Calculated properties

Q: What does DFT (PBEsol) give for the (001) surface of La2YNi in Pnma (9.4 Å film)?
A: The work function is 3.04 eV.

Q: What does r2SCAN meta-GGA give for a neutral Mg-on-Hf antisite in MgY2HfO6 in R3 (40-atom cell)?
A: The cell spin magnetic moment is 2 Bohr magnetons and the largest atomic spin magnetic moment is 0.245 Bohr magnetons.

Q: What does r2SCAN meta-GGA give for Ca<sub>4</sub>La(11-20) in R-3m (thickness t = 5.7 Å)?
A: The average nearest-neighbor distance is 3.653 Å, the extent of the slab's atomic coordinates along the surface normal is 3.798 Å and the closest atom–atom distance is 2.873 Å.

Q: What does PET-OMAD-S (machine-learned potential) give for Mg<sub>3</sub>Zn<sub>2</sub>CdS<sub>3</sub>Se<sub>3</sub> in Cm?
A: The bulk modulus B is 56 GPa.

Q: What does r2SCAN+SOC give for Ag<sub>3</sub>In<sub>2</sub>Sn<sub>2</sub> in C2/m (remark: doubtful: it includes the strain energy of another functional's geometry)?
A: The formation energy is 0.07 eV atom⁻¹.

Task: estimate the PBE0 result for Bi<sub>2</sub>Si<sub>3</sub>O<sub>9</sub> in P6<sub>3</sub>/m.
Answer: calculated largest gap near E<sub>F</sub> 5.819 eV and calculated HOMO-LUMO energy gap ΔE<sub>HL</sub> 5.819 eV

Task: estimate the HSE06 hybrid DFT result for Zr<sub>5</sub>Sb<sub>3</sub>P in P6<sub>3</sub>/mcm.
Answer: density of states within about 0.4 eV of the Fermi energy 0.469 states/eV per atom

Task: estimate the PET-MAD-S 1.6 (machine-learned potential) result for Ti3Cu2Ga in P4/mmm.
Answer: modulus of rigidity (Hill average) 57.50 GPa, VRH-averaged elastic modulus E 148.8 GPa, stiffness matrix element C11 162.1 GPa, stiffness matrix element C12 101.2 GPa, stiffness matrix element C13 86.95 GPa and stiffness matrix element C33 209.4 GPa

Measurements on SrAs3 (C2/m) find a = 9.61 Å (quoted crystal data, on the paper's own axes).
Task: estimate the r2SCAN meta-GGA result for SrAs3 in C2/m.
Answer: lattice constant a 9.653 Å, b 7.723 Å and lattice parameter c 5.936 Å

Task: estimate the HSE03 result for FrCdI<sub>3</sub>(001) in C2/m (thickness t = 6.1 Å) (remark: doubtful: it includes the strain energy of another functional's geometry).
Answer: E<sub>surf</sub> 0.03 J/m^2

Task: estimate the r2SCAN meta-GGA result for Ba<sub>2</sub>AgZn<sub>3</sub>Sb<sub>4</sub> in P-4m2.
Answer: formation energy -0.57 eV atom⁻¹

Task: estimate the DFT-LDA result for a neutral potassium vacancy (site 1 of 2) in K2NaSbCl6 in R3 (30-atom host supercell, chemical potentials taken from the elemental phases) (remark: doubtful: it includes the strain energy of another functional's geometry).
Answer: ΔE<sub>f</sub> 4.75 eV